Computed values

Within DFT-LDA, the (010) face of orthorhombic nickel monogermanide in Pnma (film 5.2 angstroms in thickness) is found to have a γ_surf of 1.9 J/m^2. Within GGA-PBEsol, ordered Al₀.₅Ga₀.₅PO₄ in C2 is found to have a computed band gap of 4.9 eV. Within r2SCAN+D3(BJ), the (100) surface of orthorhombic LaScO3 in Pnma (8.6 Å film) is found to have a CBM depth below vacuum of 1.9 eV. The (100) face of ordered InAs₀.₂Sb₀.₈ in I4̄m2 (film 7.0 angstroms in thickness) was studied in r²SCAN, where its computed band gap equals 0.5 eV. Within PBE+D3(BJ), a two-dimensional (2D) nanosheet of bismuth tribromide in P3̄1m (2 layers thick) is found to have an ionisation energy of 7.1 eV. Within GGA-PBEsol, strontium nitride iodide in R3̄m is found to have a computed band gap of 1.8 eV. The (100) surface of TiVO4 in Cmmm (6.4 Å film) was studied in GGA-PBE (remark: doubtful: it includes the strain energy of another functional's geometry), where its γ_surf equals 0.2 J/m^2. The (112̄0) face of hexagonal gallium(III) phosphide (film 7.8 angstroms in thickness) was studied in revPBE, where its computed band gap equals 1.8 eV. Measurements on GaP (P63mc) find a band gap of 2.19 eV (nanostructure, film, 10 K, photoluminescence excitation). The (010) face of ordered Sn₀.₅Ge₀.₅Te in Cm (film 8.6 angstroms in thickness) was studied in GGA-PBEsol, where its CBM depth below vacuum equals 4.1 eV. calcite-type chromium(III) borate was studied in LDA+U, where its largest atomic spin magnetic moment equals 2.490 μ_B. Within GGA-PBE, the (100) face of GePb₂ in I4̄m2 (film 7.0 angstroms in thickness) is found to have a γ_surf of 0.3 J/m^2. The (11-20) surface of ZnSnTe3 in R3m (8.4 Å film) was studied in GGA-PBE, where its CBM depth below vacuum equals 4.4 eV. Within r2SCAN+D4, ordered In₀.₇₅Ga₀.₂₅Se in P3m1 is found to have a computed largest spacing between adjacent energy levels near the Fermi level of 0.644 eV and a computed gap between the highest occupied and lowest unoccupied levels of 0.644 eV. delafossite PdCoO2 in R-3m was studied in GGA-PBEsol, where its E_f equals -0.9 eV per atom. Within GGA-PBEsol, a neutral Cu-site vacancy (V_Cu) (2-fold site) in paramelaconite (Cu₄O₃) (28-atom host supercell) is found to have an electronic DOS in a window of about ±0.4 eV centered on the Fermi energy of 0.534 states/eV per atom and a largest atomic spin magnetic moment of 0.027 μ_B. Within HSE, Cd incorporated on the Al sublattice (Cd_Al) (site 3 of 3) in LuAl₃N₄ in P3m1 (x_Cd = 16.7%) is found to have a computed gap between the highest occupied and lowest unoccupied levels of 0.000 eV.